Computed values

TaP [I41md], -1.6% (001) biaxial strain / DFT-r2SCAN (remark: without LO-TO splitting) / highest-frequency Γ mode without LO–TO splitting: 416 cm-1; vs experimental value: unstrained TaP (non-centrosymmetric body-centred tetragonal (NbAs type), I41md): highest zone-centre phonon = 410.9 cm⁻¹ (single crystal, 300 K, polarized micro-Raman)
BiLi4K2Sb [Pmm2] / DFT-r2SCAN (remark: without LO-TO splitting) / highest-frequency Γ mode without LO–TO splitting: 392 cm-1
NaICl [P1] / DFT-HSE06 (remark: without LO-TO splitting) / highest-frequency Γ mode without LO–TO splitting: 311 cm-1
GeSc2STe3 [R3m], +1% (0001) biaxial strain / r2SCAN+rVV10 (remark: without LO-TO splitting) / highest-frequency Γ mode without LO–TO splitting: 282 cm-1
Au3Sn2In [P-6m2] / PET-OMat-S (machine-learned potential) (remark: without LO-TO splitting) / highest-frequency Γ mode without LO–TO splitting: 138 cm-1
PdCsO6Br [P312] / DFT-r2SCAN (remark: without LO-TO splitting) / highest-frequency Γ mode without LO–TO splitting: 664 cm-1
Sb2SSeTe [P21/m], +3% (010) biaxial strain / r2SCAN+D3(BJ) (remark: without LO-TO splitting) / highest-frequency Γ mode without LO–TO splitting: 276 cm-1
AlCoIrZr [F-43m] / DFT-HSE06 (remark: without LO-TO splitting) / highest-frequency Γ mode without LO–TO splitting: 279 cm-1